Calculated properties

1. rhombohedral K2(N3)Cl in R-3m: r2SCAN+rVV10 maximum phonon frequency ω_max at the Gamma point (no NAC) 2168 cm^-1, Raman shift of the strongest line from 120 to 400 cm⁻¹ 149 cm^-1, differential Raman cross-section per unit volume of the most intense peak between 120 and 400 cm⁻¹ 149.9 10⁻⁹ per cm and steradian, total Raman scattering efficiency in the 120–400 cm⁻¹ range (excluding LO modes) 150.8 10⁻⁹ per cm and steradian, integrated intensity of the strongest Raman peak between 120 and 400 cm⁻¹ relative to the whole spectrum 19 %
2. Ca3Cu2Al7 in R-3m: r2SCAN meta-GGA maximum phonon frequency ω_max at the Gamma point (no NAC) 382 cm^-1, minimum optical vibrational frequency 86 cm^-1, vibrational frequency of calcium moving in phase with its own copies 180 cm^-1
3. trigonal Zr(SO4)2 in P-3m1: r2SCAN meta-GGA maximum phonon frequency ω_max at the Gamma point (no NAC) 1365 cm^-1, Raman shift of the strongest line from 700 to 1400 cm⁻¹ 964 cm^-1, differential Raman cross-section per unit volume of the most intense peak between 700 and 1400 cm⁻¹ 418.9 10⁻⁹ per cm and steradian, total Raman scattering efficiency in the 700–1400 cm⁻¹ range (excluding LO modes) 479.9 10⁻⁹ per cm and steradian, integrated intensity of the strongest Raman peak between 700 and 1400 cm⁻¹ relative to the whole spectrum 65 %
4. BiOF in Pbcm: r2SCAN meta-GGA maximum phonon frequency ω_max at the Gamma point (no NAC) 573 cm^-1
5. tetragonal RaGaReN4 in I-4: r2SCAN meta-GGA maximum phonon frequency ω_max at the Gamma point (no NAC) 1081 cm^-1, position of the strongest IR band 869 cm^-1, strongest IR peak intensity normalized to the sum of all IR intensities 57 %, IIR of the most intense line 5779 km/mol per formula unit, ΣI_IR/V (all modes) 76.19 km/mol per Å³
6. cubic HfOS in P2_13: r2SCAN+rVV10 maximum phonon frequency ω_max at the Gamma point (no NAC) 605 cm^-1, Raman shift of the strongest line from 120 to 400 cm⁻¹ 318 cm^-1, differential Raman cross-section per unit volume of the most intense peak between 120 and 400 cm⁻¹ 314.9 10⁻⁹ per cm and steradian, total Raman scattering efficiency in the 120–400 cm⁻¹ range (excluding LO modes) 759.5 10⁻⁹ per cm and steradian, integrated intensity of the strongest Raman peak between 120 and 400 cm⁻¹ relative to the whole spectrum 26 %
7. tetragonal BaSiC in P4/nmm: r2SCAN+rVV10 maximum phonon frequency ω_max at the Gamma point (no NAC) 1056 cm^-1, position of the strongest IR band 242 cm^-1, strongest IR peak intensity normalized to the sum of all IR intensities 68 %, IIR of the most intense line 1129 km/mol per formula unit, ΣI_IR/V (all modes) 20.70 km/mol per Å³
8. LaCd2Si2 in I4/mmm: r2SCAN meta-GGA maximum phonon frequency ω_max at the Gamma point (no NAC) 244 cm^-1, minimum optical vibrational frequency -32 cm^-1
9. cubic HgCo2O4 in Fd-3m: r2SCAN+U maximum phonon frequency ω_max at the Gamma point (no NAC) 734 cm^-1, position of the strongest IR band 534 cm^-1, strongest IR peak intensity normalized to the sum of all IR intensities 70 %, IIR of the most intense line 2302 km/mol per formula unit, ΣI_IR/V (all modes) 43.94 km/mol per Å³
10. Cs2AgInCl6 double perovskite: r2SCAN+rVV10 maximum phonon frequency ω_max at the Gamma point (no NAC) 293 cm^-1, Raman shift of the strongest line from 120 to 400 cm⁻¹ 293 cm^-1, differential Raman cross-section per unit volume of the most intense peak between 120 and 400 cm⁻¹ 1653.2 10⁻⁹ per cm and steradian, total Raman scattering efficiency in the 120–400 cm⁻¹ range (excluding LO modes) 1692.2 10⁻⁹ per cm and steradian, integrated intensity of the strongest Raman peak between 120 and 400 cm⁻¹ relative to the whole spectrum 98 % [measured: highest zone-centre phonon = 298 cm⁻¹ (powder, Raman spectroscopy)]
11. CaMg2Ge2 in I4/mmm: r2SCAN meta-GGA maximum phonon frequency ω_max at the Gamma point (no NAC) 297 cm^-1, minimum optical vibrational frequency 90 cm^-1, vibrational frequency of calcium moving in phase with its own copies 121 cm^-1
12. orthorhombic AgBiSCl2 in Cmcm: r2SCAN+D4 maximum phonon frequency ω_max at the Gamma point (no NAC) 317 cm^-1, Raman shift of the most intense peak 286 cm^-1, area of the dominant Raman line normalised to that of the whole spectrum 47 %